Simulation summary

According to MACE-MPA-0 (machine-learned potential), SrPbO2 (space group P-3m1) has an elastic constant C44 of 20.62 GPa, a Poisson's ratio (Hill average) of 0.353, a longitudinal speed of sound in a polycrystal of 3.805 km/s, a transverse speed of sound in a polycrystal of 1.811 km/s and an elastic Debye temperature of 232.0 K. According to rev-vdW-DF2, Sn4VS4Se6 (space group P3m1) has a density of states within about 0.4 eV of the Fermi level of 0.315 states/eV per atom, a spin polarisation near the Fermi level of 56.59 % and a largest spin moment on one atom of 1.409 μB. According to EAM (force field), PbPd7 (space group Fm-3m) has a shear modulus (Hill average) of 22.02 GPa, a Young's modulus (Hill average) of 62.78 GPa, an elastic constant C11 of 152.7 GPa, an elastic constant C12 of 134.1 GPa, an elastic constant C44 of 38.70 GPa and a Poisson's ratio (Hill average) of 0.425. At the DFT-PBEsol level, brookite (TiO2) (+1.5% biaxial strain parallel to (001)) shows a hole mass (harmonic mean over directions) of 1.533 m_e, an energy relative to the unstrained cell of 4.283 meV/atom and a mean in-plane stress, positive in tension of 4.597 GPa. Experiment gives unstrained TiO2 (anatase, I41/amd) a hole mass of 0.8 m_e (298 K). At the r2SCAN+D3(BJ) level, C16H6N4O4 (space group P21) (at 6 GPa) shows a lattice constant a of 3.353 Å, a lattice constant b of 8.228 Å, a lattice constant c of 18.97 Å, a density of 2.032 g/cm³, a mean distance to the nearest neighbour of 1.200 Å and a shortest distance from O to its first shell of neighbours of 1.220 Å. According to DFT (r2SCAN), Sn7S5Se2 (space group R-3m) (at 4 GPa) has a volume of 23.7 Å³/atom. According to DFT (r2SCAN), Ag (space group Im-3m) has a volume of 17.5 Å³/atom. Experimentally, Ag (Fm-3m) has a volume of 16.87 Å³/atom (diffraction). At the DFT-PBEsol level, SrPdBr6 (space group R-3) shows an elastic constant C13 of 20.98 GPa, an elastic constant C33 of 41.47 GPa, an elastic constant C44 of 10.47 GPa, a Poisson's ratio (Hill average) of 0.367, a longitudinal speed of sound in a polycrystal of 2.800 km/s and a transverse speed of sound in a polycrystal of 1.283 km/s. According to hybrid DFT (HSE06), IrSr3 (space group P6_322) has a lowest optical phonon at the zone centre (negative if imaginary) of 54.02 cm⁻¹. According to DFT (r2SCAN), Mg2Cd5STe6 (space group Cm) has an electron effective mass of 0.14 m_e. According to N12, Zn3Mn2Zr (space group P4/mmm) has a volume of 14.7 Å³/atom. At the rev-vdW-DF2 level, ZrS3 (space group Cmcm) (at a pressure of 3 GPa) shows a volume of 19.8 Å³/atom.